Simulation summary

According to r2SCAN+rVV10, trigonal Mg₂CdSb₂ in P3m1 has a states at Fermi level with spin-orbit coupling of 0.016 per eV per atom.

According to r2SCAN+rVV10, trigonal CsRbPaBr₆ in P3̄1c has an other spins edge below the valence band top of 2.25 eV and an other spins edge above the conduction band bottom of 0.42 eV.

According to DFT (r2SCAN), tetragonal MgHfZrPd in P4mm has a states at Fermi level with spin-orbit coupling of 0.51 per eV per atom.

According to DFT (r2SCAN), Sr2Au4In3Bi in P-4m2 has a theoretical band gap of 0.0 eV.

According to DFT (r2SCAN), MgHfNiIr in F-43m has a nearest neighbours (Hf–Ni) of 2.72 Å, a nearest neighbours (Mg–Ir) of 2.72 Å and a nearest neighbours (Mg–Ni) of 2.72 Å.

According to DFT (r2SCAN), Hf3NiAl3Ge2 in P-62m has a field gradient Vzz (Ge) of -5.08 ×10²¹ V/m², a field gradient's asymmetry (Ge) of 0.00, a quadrupole coupling size (Ge) of 24.1 MHz and a highest NQR line (Ge) of 4.01 MHz.

At the DFT (r2SCAN) level, trigonal ZnVAsO₆ in P3̄1c shows a field gradient Vzz (Zn) of -0.134 ×10²¹ V/m², a field gradient's asymmetry (Zn) of 0.00, a quadrupole coupling size (Zn) of 0.395 MHz, a highest NQR line (Zn) of 0.118 MHz, a field gradient Vzz (V) of 2.56 ×10²¹ V/m² and a field gradient's asymmetry (V) of 0.00.

At the r2SCAN shifted to the HSE06 gap+SOC level, tetragonal TlPaOS₂ in P4/mmm shows a refractive index at 589 nm (across c) of 3.40 and a refractive index at 589 nm (along c) of 2.66.

At the r2SCAN+rVV10 shifted to the HSE06 gap level, C14H18N12O8Zn in P-1 shows a refractive index at 589 nm (at 28° from a) of 1.52, a refractive index at 589 nm (at 26° from c) of 1.74 and a refractive index at 589 nm (at 31° from b) of 1.94.

According to r2SCAN+rVV10, trigonal BaPa₂S₆ in P3̄1m has a formation energy of -1.9 eV per atom.

According to DFT (r2SCAN), orthorhombic CaNi₂In₃ in Cmcm has an interband ε2 (0.5 eV) of 62, an interband ε2 (0.75 eV) of 41, an interband ε2 (1 eV) of 24, an interband ε2 (1.25 eV) of 21, an interband ε2 (1.5 eV) of 22 and an interband ε2 (2 eV) of 17.

According to DFT (r2SCAN), orthorhombic CaCuSn₂ in Immm has an interband ε2 (0.5 eV) of 57, an interband ε2 (0.75 eV) of 47, an interband ε2 (1 eV) of 38, an interband ε2 (1.25 eV) of 31, an interband ε2 (1.5 eV) of 27 and an interband ε2 (2 eV) of 19.

According to DFT (r2SCAN), La3NiPd2Sn3 in P-62m has an absorption of a small sphere in water (400 to 700 nm) of 14 μm²/μm³ and an absorption of a small sphere in water (700 to 1350 nm) of 4.4 μm²/μm³.

At the DFT (r2SCAN) level, orthorhombic Mg₅MnRh₆ in Cmmm shows a nearest neighbours (Mn–Rh) of 2.62 Å and a nearest neighbours (Mg–Rh) of 2.64 Å.

At the r2SCAN+U+rVV10 level, monoclinic C₄H₁₂N₂O₆V₂ in P2₁/c shows an electron density of states mass of 9.5 m_e, an effective density of conduction states at 300 K of 7.4e+20 per cm³, a distance to the next conduction band of 0.00 eV, a hole mass of 17 m_e, a hole density of states mass of 14 m_e and an effective density of valence states at 300 K of 1.3e+21 per cm³.

At the r2SCAN+rVV10 level, tetragonal AgAu₂GeTe₄ in I4̄2m shows an absorption of a small sphere in water (400 to 700 nm) of 13 μm²/μm³ and an absorption of a small sphere in water (700 to 1350 nm) of 11 μm²/μm³.

According to r2SCAN+rVV10 shifted to the HSE06 gap, rhombohedral RbNa₂PuI₆ in R3 has a refractive index at 589 nm (across c) of 1.84 and a refractive index at 589 nm (along c) of 1.85.

At the hybrid DFT (HSE06) level, trigonal K₃PaNp₂O₉ in P3̄m1 shows a theoretical band gap of 2.9 eV.

At the DFT (r2SCAN) level, hexagonal SrIn₂N₂ in P6₃/mmc shows a shear modulus of 63.0 GPa, a Young's modulus of 156 GPa, a Poisson ratio of 0.24, a density of 6.52 g/cm³, a hydrostatic bulk modulus of 98.5 GPa and a universal anisotropy index of 0.29.

According to DFT (r2SCAN), monoclinic SrCa₆Ag₂ in C2/m has a daylight through a 10 nm film of 61 %, a width of hyperbolic range of 0.00 eV and a mean interband ε2 from 800 to 2500 nm of 27.

At the r2SCAN+rVV10 level, Rb2KCeCl8 in P-1 shows a nearest neighbours (Cl–Cl) of 2.59 Å, a nearest neighbours (Ce–Cl) of 2.61 Å, a nearest neighbours (K–Cl) of 3.16 Å and a nearest neighbours (Rb–Cl) of 3.20 Å.

At the DFT (r2SCAN) level, trigonal Cs₂PtTeO₆ in P3̄m1 shows a r2SCAN gap without the coupling of 3.20 eV.

At the DFT (r2SCAN) level, the 121Sb Mössbauer spectrum of Ni4ZnSb in C2/m shows an isomer shift against InSb (Sb) of 3.32 mm/s, a quadrupole coupling (Sb) of -3.56 mm/s, a field gradient Vzz (Sb) of 8.12 ×10²¹ V/m² and a field gradient's asymmetry (Sb) of 0.01.

At the r2SCAN+U level, orthorhombic CsVO(PO₄) in P2₁2₁2₁ shows a volume of 17 Å³ per atom. Measurements on it find a volume of 17.18 Å³/atom (296 K, diffraction).